Calculations on GaAlN2 in P3m1 (-1.6% biaxial strain in the (0001) plane) with DFT (PBE) yield a lowest optical phonon at the zone centre (negative if imaginary) of 178.2 cm⁻¹. With GW (G0W0@PBE), we obtain for vacancy-ordered double perovskite cesium hexachlorotitanate a calculated band gap of 4.98 eV. In experiments on Cs2TiCl6 (Fm-3m), the optical gap is 2.54 eV (film, optical absorption onset). Calculations on MnZnS2 in Cm with r2SCAN+rVV10 (remark: doubtful) yield a hole mass (harmonic mean over directions) of 0.794 m_e. Calculations on Co$_3$ZnF$_8$ in P2/m (+3% [010] uniaxial strain) with r2SCAN meta-GGA yield a net moment of 0.75 μB per atom.